Simulation summary

Formula & Space group & Method & Remark & Result & measured \\
\hline
orthorhombic ScWB$_3$ & Cmcm, orthorhombic & r2SCAN & - & volumetric mass density 8.74 g/cm3; formation energy with respect to competing phases 39 meV per atom; cohesive energy (E$_{coh}$) 6.84 eV/atom; total DOS at the Fermi energy 0.16 per eV per atom & - \\
monoclinic CsC$_4$O$_3$N$_2$H$_4$Br & P2$_1$/c, monoclinic & r2SCAN & - & mean atomic volume 15 Å³/atom & volume = 14.39 Å³/atom (293 K, diffraction) \\
triclinic Ho$_{12}$Si$_5$S$_{28}$ & P1, triclinic & HSE06 & 4f levels left out & calculated band gap in the presence of spin-orbit coupling 2.71 eV & - \\
L10 FeAu & - & r2SCAN & - & shear modulus 49 GPa; Young's modulus (Y) 134 GPa & - \\